With DFT-LDA, we obtain for ScLaPt2Al2 [P-3m1] a computed energy gap of 0.0 eV. With HSE, we obtain for Pt2Pd3 [I4/mmm] (+1% biaxial strain in the (110) plane) a computed energy gap of 0.0 eV. Calculations on KLaBaF6 [P3] with HSE yield a computed energy gap of 9.1 eV. Calculations on SrScAgTe3 [Cmcm] with HSE yield a computed energy gap of 1.1 eV. Calculations on Mo2RhNi [Pmmm] with r²SCAN yield a computed energy gap of 0.0 eV. With vdW-DF2, we obtain for BaLuO6Br [P312] (at 3 GPa) a computed energy gap of 0.4 eV. Calculations on Mg5AsP7 [Cm] with GW (G0W0@r²SCAN) yield a computed energy gap of 1.2 eV. With HSE, we obtain for Mg2CdZnO4 [P-4m2] (-0.5% uniaxial strain along [001]) a computed energy gap of 2.9 eV. With HSE, we obtain for ZnO [F-43m] (-1.6% uniaxial strain along [110]) a computed energy gap of 2.4 eV. In experiments on unstrained ZnO (zinc blende, F-43m), the band gap is 3.27 eV. Calculations on In2AlN3 [P3m1] (-1% uniaxial strain along [0001]) with WC yield a computed energy gap of 0.3 eV. With GW (G0W0@HSE06), we obtain for NaTlIn2Cl4 [P2/m] a computed energy gap of 2.9 eV. With HSE, we obtain for Sb2GaN2As [P3m1] a computed energy gap of 0.7 eV. Calculations on InGaSSe [R3m] (-1% biaxial strain in the (0001) plane) with r²SCAN+D4 yield a computed energy gap of 1.3 eV. Calculations on W2IrCu [I4/mmm] with DFT-LDA yield a computed energy gap of 0.0 eV. With HSE, we obtain for CaCl2-type PtO2 (-4.5% uniaxial strain along [001]) a computed energy gap of 2.0 eV. In experiments on PtO2 (P-3m1), the band gap is 1.3 eV (film, optical). With HSE, we obtain for Ba2CaSiO5 [P-42m] a computed energy gap of 4.2 eV. With r²SCAN0, we obtain for Ca3Ga2As4 [C2/c] a computed energy gap of 2.1 eV. Calculations on Li2GeSe2Te [Imm2] (+3% biaxial strain in the (001) plane) with GLLB-SC yield a computed energy gap of 1.8 eV. Calculations on Ga3AlP2Sb2 [Amm2] (on the lattice of Ga3AlP2As2) with HSE yield a computed energy gap of 1.0 eV. Calculations on Ru3Al5 [P-6m2] with HSE yield a computed energy gap of 0.0 eV. Calculations on Li2TiN2 [P-3m1] with GGA-PBEsol yield a computed energy gap of 0.9 eV. With HSEsol, we obtain for Sc3InN4 [P4/mmm] (+1.5% uniaxial strain along [001], other dimensions held) a computed energy gap of 1.3 eV. Calculations on Ti4AuAg [P4/mmm] with BEEF-vdW yield a computed energy gap of 0.0 eV. With GGA-PBEsol, we obtain for Al2SiS [I-42d] a computed energy gap of 1.0 eV. With evGW@r²SCAN, we obtain for InSb3STe3Se2 [Cm] a computed energy gap of 0.9 eV. Calculations on SrZn2In [F-43m] with LDA (VWN) yield a computed energy gap of 0.0 eV. With HISS, we obtain for RuCu2 [P-3m1] a computed energy gap of 0.0 eV. Calculations on Sr2AuO2Br [R-3m] with HSE yield a computed energy gap of 3.8 eV. Calculations on LiZn2AlO4 [I-42m] with TASK yield a computed energy gap of 4.2 eV. With GGA-PBEsol, we obtain for In4Al2PSb5 [P3m1] (+3% biaxial strain in the (0001) plane) a computed energy gap of 0.0 eV. Calculations on PtB [P63/mmc] with HSEsol yield a computed energy gap of 0.0 eV. With r²SCAN-L, we obtain for LaFeSi3 [Fmm2] a computed energy gap of 0.0 eV.